[HSE06+D3] CaThN₂ [I4₁/amd]: V/N = 16.1 Å3/atom
[DFT-r2SCAN] NaAgO₂ [C2/m]: V/N = 12.9 Å3/atom
[r2SCAN+rVV10] BaAu2Se2 [P41212]: V/N = 28.8 Å3/atom
[DFT-r2SCAN] CsRbMgPb [P4/nmm], no spin: V/N = 52.6 Å3/atom
[DFT-PBE] cubic elpasolite Rb₂NaLuF₆: V/N = 17.9 Å3/atom
[DFT-PBE] UZr2Nb2 [R-3m]: V/N = 20.4 Å3/atom
[DFT-PBE] SrCaFeH₆ [F-43m]: V/N = 10.6 Å3/atom
[DFT-r2SCAN] LaMnSi₂ [Cmcm]: V/N = 19.6 Å3/atom [expt.: volume = 18.86 Å³/atom (293 K, diffraction)]